Calculated properties

Compound; Symmetry; System; Functional; Remark; Result; experiment
NbBiCl; P3m1, #156; -; PBE+D3(BJ); -; "density of states within about 0.2 eV of the Fermi level 0.561 states/eV per atom; mean Fermi velocity 4.305 10⁵ m/s"; -
CuAu-ordered AlGaN2; P-4m2; -; HSE06@PBE; -; theoretical band gap 4.18 eV; -
GeSi2N4; Cc, #9; neutral nitrogen vacancy (site 2 of 4), relative to the pure elements, supercell of 28 atoms; DFT (PBEsol); -; defect formation energy 3.41 eV; -
TeSe; C2, #5; -; rVV10; -; "shear modulus (Hill average) 14.93 GPa; Young's modulus (Hill average) 37.88 GPa; energy of mixing from Te and Se in the P3121 structure -18.02 meV/atom; Poisson's ratio (Hill average) 0.268; longitudinal speed of sound in a polycrystal 2.918 km/s; transverse speed of sound in a polycrystal 1.642 km/s"; -
Sr3As4; Fdd2, #43; (010) slab, thickness t = 8.9 Å; DFT (PBEsol); -; ionization energy 3.32 eV; -
WMo6; C2/m, #12; (001) slab, thickness t = 10.4 Å; PET-OMAD-S (machine-learned potential); -; surface energy 3.30 J/m2; -
MgSiN2; P3m1, #156; (11-20) slab, thickness t = 7.7 Å; DFT (PBEsol); -; electron affinity 3.08 eV; -
Mg3ICl5; P31m, #157; isolated sheet, 1-layer slab; DFT-LDA; -; ionization energy 7.31 eV; -
AlIn3; I4/mmm, #139; -; DFT (PBEsol); doubtful: the cell and its end members may not have kept one structure; energy of mixing from In and Al in the I4/mmm structure 107.5 meV/atom; -
InGaAl2O6; Cm; neutral Al vacancy (6-fold site), 30-atom cell; DFT-LDA; -; "net spin moment of the cell 3 μB; largest spin moment on one atom 0.385 μB"; -
Pd5Ni; P-3m1; (10-10) surface, 4.8 Å film; DFT (PBE); -; "mean distance to the nearest neighbour 2.577 Å; distance between the film's outermost nuclei 3.716 Å; shortest distance between two atoms 2.391 Å"; -
Cd4Hg2SSe5; P3m1, #156; tellurium-on-selenium substitution (site 5 of 5), 1/15 substitution; PET-OMat-S (machine-learned potential); -; substitution energy 0.35 eV; -
NiB; Cmcm, #63; (001) slab, thickness t = 6.0 Å; DFT (PBE); -; surface energy 2.49 J/m2; -
TiNbGe2; Cmmm, #65; -; PET-OMAD-S (machine-learned potential); -; volume 16.1 Å³/atom; -
InGa2AlSb4; Cm, #8; -; SevenNet-l3i5+D3(BJ) (machine-learned potential); -; volume 29.9 Å³/atom; -
GaAlP2; P3m1, #156; -; DFT (PBE); -; energy of formation -0.52 eV/atom; -
HfTiSn2S8; C2/m, #12; -; DFT (PBE); doubtful: it includes the strain energy of another functional's geometry; energy of mixing from TiSnS4 and HfSnS4 in the Imma structure 2.612 meV/atom; -
ZrSe3; P21/m, #11; lanthanum-on-zirconium substitution, La doping level: 25%; DFT-LDA; -; density of states within about 0.4 eV of the Fermi level 0.350 states/eV per atom; -
InGaSe2; P-3m1, #164; isolated sheet, thickness of 4 layers; DFT-LDA; -; electron affinity 4.90 eV; -
γ-ZrH; P42/mmc; (101) surface, 10.9 Å film; DFT (PBE); -; "distance between the film's outermost nuclei 9.796 Å; shortest distance between two atoms 1.996 Å"; -
Rb3BrI2; P4/mmm, #123; (110) slab, thickness t = 9.1 Å; DFT (PBEsol); -; "mean distance to the nearest neighbour 3.593 Å; distance between the film's outermost nuclei 6.263 Å; shortest distance between two atoms 3.455 Å"; -
gamma-TaNO; -; -; HSE06@PBE; -; theoretical band gap 3.58 eV; band gap 2.03 eV (powder, optical)
Al2PAs; R3m, #160; (11-20) slab, thickness t = 5.9 Å; DFT-LDA; -; electron affinity 5.35 eV; -
HfZrTi2N4; I4/mmm, #139; -; r2SCAN meta-GGA; -; density of states within about 0.4 eV of the Fermi level 0.402 states/eV per atom; -
In4PAsSb2; R3m, #160; neutral arsenic vacancy, relative to the pure elements, supercell of 32 atoms; r2SCAN meta-GGA; -; defect formation energy 2.49 eV; -
thortveitite-type Y2Si2O7; -; aluminum-on-silicon substitution, 1/6 substitution; MACE-MPA-0 (machine-learned potential); -; substitution energy 1.33 eV; -
Mg4Ag3Au; Im-3m, #229; neutral magnesium-on-silver antisite, calculated in a cell of 64 atoms; r²SCAN+D3(BJ); -; density of states within about 0.4 eV of the Fermi level 0.268 states/eV per atom; -
BaGeO3; P212121; (001) surface, 6.4 Å film; r2SCAN meta-GGA; -; ionization energy 5.45 eV; -
TaNbC2; P4/mmm, #123; -; DFT (PBE); -; energy of mixing from TaC and NbC in the Fm-3m structure -0.613 meV/atom; -
InAlN2; -; thin (010)-oriented layer, thickness: approx. 12 Å, indexing: ordered cell, substitution: Y for outermost In; HSE06@PBE; -; ionization energy 3.83 eV; -
6H-GeC; -; neutral germanium interstitial, calculated in a cell of 36 atoms; DFT (PBEsol); -; "theoretical widest gap near the Fermi level 0.473 eV; theoretical gap between filled and empty levels 0.473 eV"; -
R8 Ge; -; (11-20) slab, 12.3-Å-thick slab passivated with hydrogen; DFT (PBE); -; ionization energy 4.23 eV; -